Calculated properties

PET-OMat-S (machine-learned potential) gives MnAl2Te4 (space group I-42m) an atomic volume of 32 Å^3/atom. DFT-LDA predicts that MgGa<sub>2</sub>Se<sub>4</sub> (space group R-3m) (remark: doubtful: the gap is so narrow that the bands may be crossed or inverted) has a calculated bandgap energy of 0.1 eV. As measured, it has a band gap of 2.2 eV (290 K, optical absorption). HSE predicts that Hf<sub>2</sub>V<sub>3</sub>Pt (space group R-3m) (-1.5% [0001] uniaxial strain) has an atomic volume of 16 Å^3/atom. r²SCAN gives MgZnSnO<sub>4</sub> (space group Imma) an atomic volume of 11 Å^3/atom. GGA-PBEsol gives TlGeSbCl6 (space group P312) an electron effective mass m* of 0.52 m0. evGW@r²SCAN predicts that ScSeF (space group C2/m) (+0.75% (001) biaxial strain) has a calculated smallest valence-to-conduction band gap at the same k-point of 4.081 eV. DD-r²SCANH gives Ba<sub>2</sub>HfS<sub>2</sub>Se<sub>2</sub> (space group I4/mmm) (-1.2% (001) biaxial strain) a calculated smallest valence-to-conduction band gap at the same k-point of 1.740 eV. GGA-PBEsol gives α-PbO<sub>2</sub> an atomic volume of 14 Å^3/atom. Experiment gives PbO2 (Pbcn) a volume of 13.49 Å³/atom (diffraction).